Computed values

HSE12s run on MnIrCoPb (F4̄3m) finished: lowest optical phonon at the zone centre (negative if imaginary) = 123.9 cm⁻¹
DFT-r2SCAN run on EuCuSF (P4/nmm), +2% [001] uniaxial strain, lateral dimensions fixed finished: largest spin moment on one atom = 6.568 μB, energy relative to the unstrained cell = 1.756 meV/atom, uniaxial stress, positive in tension = 2.175 GPa
rVV10 run on C14H16Cu2N8S4 (P-1), at 0.5 GPa finished: volume = 11 Å³/atom; vs lab value: C14H16Cu2N8S4 (P-1) at ambient pressure: volume = 11.05 Å³/atom (100 K, diffraction)
SevenNet-l3i5 (machine-learned potential) run on Cs₂MoBr₅I (I4mm) finished: volume = 39 Å³/atom
PET-OMat-S (machine-learned potential) run on ZrPt₂Ni (I4/mmm) finished: energy of formation = -0.8 eV/atom
LAK run on SnBrI (Pnma), +1.5% biaxial strain in the (001) plane finished: mean electron mass = 0.47 m_e
SevenNet-0+D3(BJ) (machine-learned potential) run on carbon dioxide (CO₂) (P4₂/mnm) (remark: doubtful: it relaxed to a cell whose proportions differ from the given one's by over 8%) finished: volume = 14 Å³/atom; vs lab value: CO2 (Pa-3): volume = 14.82 Å³/atom (150 K, diffraction)
PET-OMat-S (machine-learned potential) run on HfVO₄ (C2/m), biaxial ε∥ = +2.4%, (001) plane finished: volume = 14 Å³/atom
DFT-PBEsol run on YPtSiGe (Cm) finished: energy of formation = -0.9 eV/atom
PBEsol+SOC run on W₃Pd₂ (I4/mmm) finished: energy of formation = 0.1 eV/atom
DFT-PBEsol run on ThRhP (F4̄3m) finished: theoretical band gap = 0.7 eV
DFT-HSE06 run on L12 uranium trialuminide, +1.5% axial strain in the [001] direction (remark: not the ground state; doubtful) finished: lowest optical phonon at the zone centre (negative if imaginary) = 156.6 cm⁻¹
DFT-PBEsol run on Si₄NbC₃N₂ (R3̄m) finished: density of states within about 0.2 eV of the Fermi level = 0.251 states/eV per atom
r2SCAN+D3(BJ) run on SeOCl₂ (P2₁/m) finished: theoretical band gap = 3.2 eV
DFT (LDA) run on C7H6P2 (P21) (remark: doubtful: it includes the strain energy of another functional's geometry) finished: energy of formation = 0.1 eV/atom
AM05 run on KNbO3 (Amm2), at 7.5 GPa (remark: doubtful) finished: hole mass (harmonic mean over directions) = 1.427 m_e
DFT-PBEsol run on Ta₃TiC₂Pb₂ (P3m1), in the Ta₃TiC₂Ge₂ lattice finished: bulk modulus = 318 GPa
DFT-HSE06 run on Pb₃Si₃N₈ (P6̄), biaxial ε∥ = -0.8%, (0001) plane finished: theoretical smallest direct gap = 1.401 eV, energy relative to the unstrained cell = 1.564 meV/atom, mean in-plane stress, positive in tension = -2.066 GPa
PET-MAD-S 1.6 (machine-learned potential) run on Cu₂CdSiS₂Se₂ (C2) finished: volume = 21 Å³/atom
PET-MAD-S 1.6 (machine-learned potential) run on Ga₂Al₄P₃Sb₃ (Pmm2) finished: transverse speed of sound in a polycrystal = 2.993 km/s, elastic Debye temperature = 340.7 K
PET-OMAD-S (machine-learned potential) run on Cd3Mg2STe4 (Cm) finished: energy of formation = -0.6 eV/atom
rVV10 run on CoGe2 (I4/mcm) finished: volume = 15 Å³/atom
DFT (LDA) run on Pt6GaSn (Fm-3m) finished: density of states within about 0.2 eV of the Fermi level = 0.503 states/eV per atom
DFT (LDA) run on TaMnIr2 (P4/mmm), spins 120° spiral finished: largest spin moment on one atom = 1.736 μB